First-principles data

SevenNet-l3i5 (machine-learned potential) run on antiperovskite Ni3CdN, biaxially strained by +3% in the (001) plane finished: average volume per atom = 11.8 A^3/atom [lab value: unstrained Ni3CdN (Pm-3m): volume = 11.40 Å³/atom (diffraction)]
MACE-MPA-0 (machine-learned potential) run on shandite Ni3Sn2S2, -1.2% uniaxial strain parallel to [0001] finished: average volume per atom = 16.4 A^3/atom [lab value: unstrained Ni3Sn2S2 (R-3m): volume = 16.19 Å³/atom (diffraction)]
GGA-PBEsol run on SrGaGeH [P3m1] finished: average volume per atom = 18.5 A^3/atom
GGA-PBE run on A15 V3Ge finished: average volume per atom = 13.6 A^3/atom [lab value: volume = 13.61 Å³/atom (diffraction)]
GGA-PBEsol run on indium nitride InN, biaxially strained by +1.5% in the (0001) plane finished: average volume per atom = 15.7 A^3/atom [lab value: unstrained InN (P63mc): volume = 15.39 Å³/atom (diffraction)]
GGA-PBEsol run on A15 Nb3Ir finished: average volume per atom = 16.7 A^3/atom [lab value: volume = 16.89 Å³/atom (diffraction)]
r²SCAN run on CsCl-type RuAl, biaxially strained by -0.75% in the (111) plane finished: average volume per atom = 13.1 A^3/atom [lab value: unstrained RuAl (Pm-3m): volume = 13.39 Å³/atom (diffraction)]
PET-OMAD-S (machine-learned potential) run on rock-salt SrSe [Fm-3m] finished: average volume per atom = 29.7 A^3/atom [lab value: volume = 30.23 Å³/atom (diffraction)]